When ZrNbO4 (C2/m) is calculated with PBEsol, the lowest optical phonon frequency at Γ (imaginary shown as negative) is 87.29 cm-1. When Cs4Cr2S5 (Cm, no. 8) is calculated with PET-OMat-S (machine-learned potential), the lowest optical phonon frequency at Γ (imaginary shown as negative) is 29.74 cm-1. When MoAl2 (P4/mmm) (+1.5% biaxial strain in the (001) plane, other dimensions held) is calculated with PBE, the lowest optical phonon frequency at Γ (imaginary shown as negative) is 155.4 cm-1. When NaAg2 (Fd-3m, no. 227) is calculated with vdW-DF-cx, the lowest optical phonon frequency at Γ (imaginary shown as negative) is 48.25 cm-1. When SrHfMoO6 (F-43m, no. 216) is calculated with PBE, the lowest optical phonon frequency at Γ (imaginary shown as negative) is -75.55 cm-1 and the direction-averaged optical dielectric constant is 6.063. When antifluorite rubidium sulfide is calculated with PBE+D3(BJ), the lowest optical phonon frequency at Γ (imaginary shown as negative) is 84.33 cm-1, the direction-averaged optical dielectric constant is 3.203, the mean long-wavelength refractive index is 1.790 and the birefringence Δn (n_e − n_o) is 0.000. We ran PBEsol on lithium zinc phosphide (LiZnP) (F-43m, no. 216) and found that its lowest optical phonon frequency at Γ (imaginary shown as negative) is 236.0 cm-1, its direction-averaged optical dielectric constant is 9.997, its mean long-wavelength refractive index is 3.162 and its birefringence Δn (n_e − n_o) is 0.000. We ran PET-OMat-S (machine-learned potential) on W3Ge2Si4 (Cm) and found that its lowest optical phonon frequency at Γ (imaginary shown as negative) is 143.0 cm-1. We ran PBE on Al2PSb (R3m, no. 160) and found that its lowest optical phonon frequency at Γ (imaginary shown as negative) is 74.26 cm-1. When Fe2Co3Ni3 (Pmmm, no. 47) is calculated with PET-OMat-S (machine-learned potential), the lowest optical phonon frequency at Γ (imaginary shown as negative) is 154.6 cm-1. We ran LDA on a free-standing 2D crystal of molybdenum ditelluride (MoTe2) and found that its lowest optical phonon frequency at Γ (imaginary shown as negative) is 119.9 cm-1. We ran MACE-MPA-0 (machine-learned potential) on BiIn3O6 (R3, no. 146) and found that its lowest optical phonon frequency at Γ (imaginary shown as negative) is 99.07 cm-1. We ran PBEsol on TaWC2 (P4/mmm, no. 123) (+2.4% biaxial strain parallel to (001), zero out-of-plane strain) and found that its lowest optical phonon frequency at Γ (imaginary shown as negative) is 104.4 cm-1. We ran PET-OMat-S (machine-learned potential) on Hf2GeSi3 (C2, no. 5) and found that its lowest optical phonon frequency at Γ (imaginary shown as negative) is 108.6 cm-1. When Ca2CdZnO4 (Pmm2, no. 25) is calculated with MACE-MPA-0 (machine-learned potential), the lowest optical phonon frequency at Γ (imaginary shown as negative) is -134.4 cm-1. When HgZn2Te3 (P6_3mc, no. 186) is calculated with PBEsol, the lowest optical phonon frequency at Γ (imaginary shown as negative) is 17.45 cm-1. When Zn4S2SeTe (P3m1, no. 156) is calculated with PET-OMat-S (machine-learned potential), the lowest optical phonon frequency at Γ (imaginary shown as negative) is 37.72 cm-1. When niobium phosphide (NbP) (I4_1md, no. 109) (ε_biax = -1.5% in the (100) plane) is calculated with PBE, the lowest optical phonon frequency at Γ (imaginary shown as negative) is 182.1 cm-1. When famatinite-type Ga3AlAs4 (+2% strain applied along the [100] axis) is calculated with PBEsol, the lowest optical phonon frequency at Γ (imaginary shown as negative) is 75.09 cm-1. We ran PBEsol on Mg3SSe2 (P3m1, no. 156) and found that its lowest optical phonon frequency at Γ (imaginary shown as negative) is 45.47 cm-1, its direction-averaged optical dielectric constant is 4.581, its mean long-wavelength refractive index is 2.140 and its birefringence Δn (n_e − n_o) is -0.004. We ran GFN1-xTB (tight binding) on Ir11Ni (P-6m2, no. 187) and found that its lowest optical phonon frequency at Γ (imaginary shown as negative) is 10.26 cm-1. Experiment gives unstrained SiO2 (P41212) an electronic permittivity of 2.2 (along c). Experiment gives unstrained SiO2 (cristobalite, P41212) a refractive index of 1.48 (average index). We ran LDA on α-cristobalite SiO2 (P43212) (+4.5% shear strain between [001] and [100]) and found that its lowest optical phonon frequency at Γ (imaginary shown as negative) is 42.81 cm-1, its direction-averaged optical dielectric constant is 2.318 and its mean long-wavelength refractive index is 1.523. When Si3N4 (P63/m) is measured, the electronic permittivity is 4 and the refractive index is 2.02 (β, single crystal, at 589 nm, in the basal plane, immersion). When beta-silicon nitride is calculated with PBE, the lowest optical phonon frequency at Γ (imaginary shown as negative) is 176.8 cm-1, the direction-averaged optical dielectric constant is 4.267, the mean long-wavelength refractive index is 2.066 and the birefringence Δn (n_e − n_o) is 0.020. When ScInN2 (R-3m, no. 166) is calculated with PET-OMAD-S+D3(BJ) (machine-learned potential), the lowest optical phonon frequency at Γ (imaginary shown as negative) is 107.7 cm-1.